monoclinic Ga2In2Te3S3 [Cm]; r2SCAN+D3(BJ); volume per atom 27.0 Å³/atom
monoclinic Ga2ZnCu2S5 [Cm], (010) in-plane biaxial strain of +2.4%; DFT-HSE06; computed lowest direct band-gap energy E_dir 1.572 eV
hexagonal SrNiO3 [P63/mmc], +3% uniaxial strain along [1-100]; DFT-HSE06; volume per atom 12.1 Å³/atom
FeS [P63/mmc]; DFT-HSE06; elastic tensor component C44 99.80 GPa; Poisson's ratio (Voigt–Reuss–Hill average) 0.247; longitudinal acoustic velocity (polycrystalline average) 6.721 km s⁻¹; polycrystalline shear wave velocity 3.897 km s⁻¹; elastic-constant Debye temperature TD 546.4 K; vs measured: FeS (tetragonal anti-PbO type, P4/nmm): Debye temperature 257 K (single crystal, calorimetric, relaxation calorimetry)
LiNiNO4 [Pnma]; PBE+U; max. atomic spin moment ms 1.780 Bohr magnetons
tetragonal TaPbNO2 [P4/mmm], at the lattice parameters of BaTaNO2; DFT (LDA); compression modulus 193 GPa
tetragonal Pt9FeTi2 [P4/mmm]; PET-OMat-S (machine-learned potential) (remark: not the ground state; without LO-TO splitting); highest phonon wavenumber at q = 0 (without LO–TO splitting) 240 cm⁻¹
monoclinic MnLiNaS2 [Cm]; PBEsol+DMFT; largest long-lived d-shell local moment in the paramagnetic state 4.753 Bohr magnetons; highest instantaneous on-site magnetic moment of the d electrons 4.779 Bohr magnetons
rhombohedral RhCdH6 [R-3]; vdW-DF-C09; average DOS within approximately ±0.2 eV of the Fermi level 0.106 states/eV per atom
monoclinic C8H4N2Se2 [P21/c], at the lattice parameters of C8H4N2S2; GW (G₀W₀@r2SCAN); computed lowest direct band-gap energy E_dir 4.710 eV
tetragonal AlNbN [P4/nmm]; MACE-MPA-0 (machine-learned potential); formation enthalpy -0.70 eV per atom
tetragonal Ni5FeAs [P4/mmm]; DFT-HSE06; net magnetization 0.74 μ_B/atom